Simulation summary

| compound | symmetry | case | method | result | experiment |
|---|---|---|---|---|---|
| Ac4Se3STe2 | Cm | - | DFT (PBEsol) | unit-cell edge length a 18.00 Å; cell length b 4.966 Å; lattice constant c 8.618 Å; volumetric mass density 7.030 g cm⁻³; ⟨d_NN⟩ 3.069 Å; conventional unit-cell parameter β 118.6 deg | - |
| ReFe2Ni | P4/mmm | at 2.5 GPa | r2SCAN meta-GGA | unit-cell edge length a 3.555 Å; lattice constant c 3.722 Å; volumetric mass density 12.59 g cm⁻³; ⟨d_NN⟩ 2.514 Å; mean bond length between the Re site and its 12 nearest neighbours 2.554 Å | - |
| Hf2ZrTi3N6 | C2/m | at 9 GPa | r2SCAN meta-GGA | unit-cell edge length a 5.354 Å; cell length b 9.275 Å; lattice constant c 5.308 Å; volumetric mass density 9.043 g cm⁻³; ⟨d_NN⟩ 2.148 Å; d_min(N–first shell) 2.123 Å | - |
| KLu2NbO6 | R3 | - | r2SCAN meta-GGA | unit-cell edge length a 5.655 Å; lattice constant c 15.21 Å; volumetric mass density 6.833 g cm⁻³; ⟨d_NN⟩ 2.094 Å | - |
| Pb2Sn2SeSTe2 | Pm | - | HSE06 hybrid DFT | unit-cell edge length a 7.598 Å; cell length b 4.387 Å; lattice constant c 7.727 Å; volumetric mass density 6.955 g cm⁻³; ⟨d_NN⟩ 2.953 Å; conventional unit-cell parameter β 109.3 deg | - |
| NiAs-type PtSn | - | - | r2SCAN meta-GGA | unit-cell edge length a 4.137 Å; lattice constant c 5.478 Å; volumetric mass density 12.83 g cm⁻³; ⟨d_NN⟩ 2.746 Å | a = 4.1, c = 5.43 Å (NiAs type, composition may deviate from nominal), density 13.18 g/cm³ (niggliite, nickeline group) |
| W3S8O | Cmmm | at 6 GPa | r2SCAN meta-GGA | unit-cell edge length a 8.882 Å; cell length b 15.34 Å; lattice constant c 4.344 Å; volumetric mass density 4.625 g cm⁻³; ⟨d_NN⟩ 2.232 Å; d_min(O–first shell) 2.172 Å | - |
| β-lead(II) oxide | Pbcm | -1% biaxial strain in the (100) plane | r2SCAN+rVV10 | unit-cell edge length a 5.963 Å; cell length b 5.454 Å; lattice constant c 4.659 Å; volumetric mass density 9.784 g cm⁻³; ⟨d_NN⟩ 2.228 Å; d_min(O–first shell) 2.228 Å | PbO (Pbcm): a = 5.489, b = 5.891, c = 4.775 Å (diffraction, on the paper's own axes); unstrained PbO (massicot (orthorhombic), Pbcm): density 9.64 g/cm³ |
| Sc2NbZn | P4/mmm | - | r2SCAN meta-GGA | unit-cell edge length a 3.127 Å; lattice constant c 7.984 Å; volumetric mass density 5.281 g cm⁻³; ⟨d_NN⟩ 2.935 Å; d_min(Sc–first shell) 2.889 Å; longest Sc bond length in the first coordination shell 3.127 Å | - |
| ordered AlP0.6As0.4 | Imm2 | at 1 GPa | r2SCAN meta-GGA | unit-cell edge length a 3.913 Å; cell length b 19.55 Å; lattice constant c 5.529 Å; volumetric mass density 2.965 g cm⁻³; ⟨d_NN⟩ 2.378 Å; d_min(As–first shell) 2.429 Å | - |
| TiMo2Pt | Ama2 | - | r2SCAN meta-GGA | unit-cell edge length a 4.988 Å; cell length b 7.121 Å; lattice constant c 7.005 Å; volumetric mass density 11.61 g cm⁻³; ⟨d_NN⟩ 2.537 Å | - |
| In2Al4P3Sb3 | P3m1 | -2% biaxial strain in the (11-20) plane | r2SCAN meta-GGA | unit-cell edge length a 4.162 Å; lattice constant c 20.31 Å; volumetric mass density 4.264 g cm⁻³; ⟨d_NN⟩ 2.472 Å; d_min(Al–first shell) 2.336 Å; longest Al bond length in the first coordination shell 2.627 Å | - |
| zinc silicate-III | Pnma | -0.5% biaxial strain in the (010) plane | r2SCAN meta-GGA | unit-cell edge length a 10.23 Å; cell length b 6.688 Å; lattice constant c 5.039 Å; volumetric mass density 4.294 g cm⁻³; ⟨d_NN⟩ 1.722 Å; d_min(O–first shell) 1.627 Å | Zn2SiO4 (Pnma): a = 10.29, b = 6.671, c = 5.069 Å (synchrotron powder XRD, on the paper's own axes); unstrained Zn2SiO4 (willemite, R-3): density 4.04 g/cm³ (specific gravity of natural mineral) |
| NbCuZn2 | P4/mmm | - | r2SCAN meta-GGA | unit-cell edge length a 2.810 Å; lattice constant c 7.168 Å; volumetric mass density 8.423 g cm⁻³; ⟨d_NN⟩ 2.603 Å | - |
| MgRuO4 | Pnc2 | +0.8% biaxial strain in the (001) plane | r2SCAN meta-GGA | unit-cell edge length a 5.070 Å; cell length b 4.531 Å; lattice constant c 5.517 Å; volumetric mass density 4.962 g cm⁻³; ⟨d_NN⟩ 1.884 Å; d_min(Mg–first shell) 2.018 Å | - |
| ZrCu2Zn | Fm-3m | - | r2SCAN meta-GGA | unit-cell edge length a 6.161 Å; volumetric mass density 8.059 g cm⁻³; ⟨d_NN⟩ 2.668 Å | a = 6.18 Å (diffraction) |